Calculations on tetragonal HfFeAl5 [P4/mmm, No. 123] (pressurized to 10 GPa) with r2SCAN yield a density of states within about 0.2 eV of the Fermi level of 0.346 states/eV per atom. With PBEsol, we obtain for MgY3Sn2 [P4/mmm] a volume of 26 Å³ per atom. Calculations on Sc4RuNi2Zn [R-3m] with r2SCAN+rVV10 yield a calculated band gap of 0.0 eV. Calculations on Na2SiN2 [C2/m] with r2SCAN (remark: doubtful) yield a hole mass (harmonic mean over directions) of 2.030 m_e. Calculations on monoclinic CdNb2O6 [C2/m, No. 12] ((001) in-plane biaxial strain of -3.6%) with HSE06 yield a calculated band gap of 4.9 eV. Calculations on rhombohedral MnInAsSe [R3m, No. 160] with PBEsol (remark: not the ground state) yield a bulk modulus of 54 GPa. Calculations on orthorhombic Ca4ZnTe4S [Immm, No. 71] with HSE06 yield a density of 4.366 g/cm³, a mean distance to the nearest neighbour of 2.944 Å, a lattice constant a of 4.227 Å, a lattice constant b of 6.344 Å, a lattice constant c of 21.79 Å and a mean distance from the Zn site to its 6 nearest neighbours of 2.948 Å. Calculations on tetragonal TiV3Co8 [P-4m2, No. 115] (in the TiV3Cr8 lattice) with r2SCAN yield a net moment of 1.4 μB per atom. Calculations on stannite Cu2ZnGeS4 [I-42m, No. 121] with PET-OMat-S (machine-learned potential) yield an energy relative to the I-4 order of 2.316 meV/atom. Calculations on tetragonal Cr8InGa [P4/m, No. 83] (strained +4.5% in shear between [110] and [001]) with AM05 yield a density of states within about 0.2 eV of the Fermi level of 0.314 states/eV per atom and a largest spin moment on one atom of 1.107 μB. With HSE06, we obtain for monoclinic Ga2S3 (strained +1.12% in shear between [001] and [010]) a calculated band gap of 3.0 eV. In the lab, unstrained Ga2S3 (Cc) shows a band gap of 2.8 eV. Calculations on orthorhombic Fe3Ni5 [Cmmm, No. 65] with r2SCAN yield a net moment of 1.5 μB per atom. With LDA, we obtain for Sb3S4 [R-3m] a volume of 23 Å³ per atom. Calculations on monoclinic PbRuO3 [P21/m, No. 11] (pressurized to 4 GPa) with rVV10 (remark: doubtful: the gap is so narrow that the bands may be inverted) yield a mean electron mass of 2.99 electron masses. With rVV10, we obtain for hexagonal ZrVS2Se2 [P-6m2, No. 187] a lowest optical phonon at the zone centre (negative if imaginary) of 18.95 cm⁻¹. Calculations on monoclinic RbZn2Cl5 [C2, No. 5] with PET-MAD-S 1.6 (machine-learned potential) yield a volume of 28 Å³ per atom. With LDA, we obtain for cubic MgPb3Se4 [P-43m, No. 215] (remark: doubtful: the cell is unstable against strain in DFT) an elastic constant C11 of 41.78 GPa, an elastic constant C12 of 37.82 GPa and an elastic constant C44 of -10.19 GPa. With MACE-MPA-0+D3(BJ) (machine-learned potential), we obtain for C18H8N4O2 [P21/c] (remark: doubtful: it relaxed to a cell whose proportions differ from the given one's by over 8%) a volume of 10 Å³ per atom. In the lab, it shows a volume of 10.16 Å³/atom (296 K, diffraction). Calculations on tetragonal CaRuC [P4/nmm, No. 129] (pressurized to 6 GPa) with r2SCAN+SOC yield a volume of 17 Å³ per atom. Calculations on Bi2GeN2O2 [P-3m1] with r2SCAN yield a mean electron mass of 0.43 electron masses. With r2SCAN, we obtain for rhombohedral La2Fe17 [R-3m, No. 166] a net moment of 2.2 μB per atom. With r2SCAN, we obtain for FeAu4PdSb [P4/mmm] (remark: not the ground state) a volume of 19 Å³ per atom. With DD-r2SCANH, we obtain for rhombohedral BaAl2TiO6 [R-3, No. 148] (in the BaAl2HfO6 lattice) a calculated band gap of 6.1 eV. With PBEsol, we obtain for Sc2In3YN6 [P3m1] a calculated smallest direct gap of 1.534 eV.